## HfZrGe2O8 (C222, No. 21)
MACE-MPA-0 (machine-learned potential) results
lowest zone-center optical phonon frequency (negative if imaginary): 92.50 cm^-1

## Cu2PbTiO4 (I-4m2, No. 119), under an applied pressure of 10 GPa
DFT (PBE) results
volume: 12.2 Å^3/atom

## AuGaI4 (C2/m, No. 12), under an applied pressure of 3 GPa
PBE+D3 results
volume: 31.5 Å^3/atom

## LiCrSSe (R3m)
DFT (PBE) results
CBM effective mass: 0.87 m_e

## W2Mo2Se7Te (Pm, No. 6)
PBE0@PBE results
calculated direct gap Eg,dir: 2.114 eV

## ScCoO3 (P4mm, No. 99), under an applied pressure of 3 GPa
PW91 results
net magnetization: 0.38 Bohr magnetons per atom

## Pb3Cd3S2Se4 (P4mm)
DFT (PBE) results
volume: 26.1 Å^3/atom

## Ta2NbN3 (P-6, No. 174), in the Ta2VN3 lattice
DFT (PBEsol) results
⟨dNN⟩: 2.038 Å
average distance from the Nb site to its 6 nearest neighbors: 2.109 Å

## V2Si3C5 (P3m1, No. 156)
MACE-MPA-0 (machine-learned potential) results
bulk modulus B: 177 GPa

## Zr4RuPt3Si4 (Pm, No. 6)
r2SCAN meta-GGA results
remark: doubtful: it includes the strain energy of another functional's geometry
formation energy from the elements: -1.18 eV/atom

## alpha-silver gallium oxide
HSE06 hybrid DFT results
calculated direct gap Eg,dir: 3.419 eV
observed: AgGaO2 (Pna21): band gap 2.2 eV (powder)

## Au10CdSn (C2, No. 5), +1.5% (001) biaxial strain
DFT (PBEsol) results
calculated band-gap energy: 0.00 eV

## LaYAl2O6 (R32, No. 155), -2.4% (0001) biaxial strain
r2SCAN meta-GGA results
remark: doubtful
mh* (harmonic average over directions): 1.652 m_e

## TaMoSeTe3, freestanding sheet, εyy = +2%, other strain components zero, y in-plane and ⊥ shortest lattice vector
r2SCAN meta-GGA results
remark: doubtful
work function: 5.08 eV

## GaBP2 (P3m1, No. 156), under uniaxial strain of -2% in the [0001] direction
SCAN results
strain energy: 6.589 meV per atom
longitudinal stress in uniaxial tension (+) or compression (−): -6.505 GPa

## TaZr2TiO8 (C2/m, No. 12)
MACE-MPA-0 (machine-learned potential) results
volume: 12.4 Å^3/atom